Computed values

formula; symmetry; system; method; remark; result; experiment
ordered ZnSe0.5S0.5; Pmn21; -; PBEsol; -; formation energy -0.73 eV per atom; -
R8 germanium; -; -; r2SCAN; -; density of states within about 0.2 eV of the Fermi level 0.093 states/eV per atom; -
LiBiSeTe; Pmn21; (100) surface, 4.4 Å film; rev-vdW-DF2; -; electron affinity 3.75 eV; -
w-BN; P63mc; -; r2SCAN; -; "mean electronic relative permittivity 4.461; long-wavelength refractive index (mean over directions) 2.112; birefringence (extraordinary less ordinary index) 0.037"; "BN (F-43m): electronic permittivity = 4.5; BN (hexagonal layered (hBN), P63/mmc): size of the birefringence = 0.9 (single crystal, at 250 nm, optically negative, imaging spectroscopic ellipsometry); BN (phase not stated): refractive index = 2.117 (at 589 nm, 4-coordinate polymorph)"
orthorhombic calcium zirconate(100) surface; Pnma; 8.7 Å thick layer; LDA; -; ionization energy 6.12 eV; -
YLaTe6; Amm2; -; LDA; doubtful: it includes the strain energy of another functional's geometry; formation energy -1.03 eV per atom; -
α-sodium ferrite(11-20) surface; -; 6.1 Å thick layer; PBE; not the ground state; "mean distance to the nearest neighbour 1.916 Å; distance between the film's outermost nuclei 6.055 Å; shortest distance between two atoms 1.812 Å"; -
lanthanum zinc titanate; R-3; substitutional hafnium impurity at the lanthanum site, substituted fraction x = 1/6; PBEsol; -; "net spin moment of the cell 1 μB; largest spin moment on one atom 0.425 μB"; -
sudburyite (palladium antimonide); P63/mmc; (10-10) surface plane, 14.1 Å thick layer; PBE; doubtful: it includes the strain energy of another functional's geometry; surface energy 0.67 J/m²; -
CoFeTi2; P4/mmm; -; PBE; -; volume 13.1 Å³ per atom; -
ordered In0.5Al0.5GaS3(010) surface; Cm; 3.7 Å thick layer; PBEsol; -; surface energy 0.44 J/m²; -
Si3Ge2Sn; Imm2; -; PBEsol; doubtful: it includes the strain energy of another functional's geometry; formation energy 0.09 eV per atom; -
layered TiLiO2(11-20) surface; -; 7.2 Å thick layer; PBEsol; -; work function 2.54 eV; -
NiCoB; Ima2; substitutional manganese impurity at the cobalt site, 25% Mn doping; TPSS; -; "density of states within about 0.4 eV of the Fermi level 0.815 states/eV per atom; spin polarisation near the Fermi level -27.17 %; net spin moment of the cell 5.776 μB; largest spin moment on one atom 2.857 μB"; -
ordered Zr0.5Ti0.5N(010) surface; Pmmn; 6.7 Å thick layer; optB86b-vdW; doubtful: it includes the strain energy of another functional's geometry; surface energy 1.66 J/m²; -
AlPt2Mg; -; (001)-oriented film, thickness t ≈ 10 Å (ordered-cell indices), Zn substitution at the outermost Mg sites; PBEsol; -; work function 4.85 eV; -